[r2SCAN] Heusler ZrRu2Sn: a-axis lattice constant = 6.434 Å
[r2SCAN] barium chromate(001) (space group Cmcm), thickness t = 7.9 Å: computed bandgap = 2.86 eV [experimental value: bulk BaCrO4 (Pnma): band gap 2.63 eV (powder, UV-visible diffuse reflectance)]